Cs2NbF6 (P-3m1): calculated and measured properties

### Volume
| source | value | notes |
|---|---|---|
| PBEsol | 18.85 Å³/atom | calculated |
| r2SCAN | 19.27 Å³/atom | calculated |
| PET-MAD-S 1.6 (machine-learned potential) | 18.97 Å³/atom | calculated |
| expt. | 19.50 Å³/atom | 293 K, diffraction |

### Lattice constant c
| source | value | notes |
|---|---|---|
| PBE | 5.15 Å | calculated |
| PBEsol | 4.961 Å | calculated |
| expt. | 5.001 Å | 293 K, diffraction |

### Lattice constant a
| source | value | notes |
|---|---|---|
| PBE | 6.447 Å | calculated |
| PBEsol | 6.284 Å | calculated |
| expt. | 6.366 Å | 293 K, diffraction |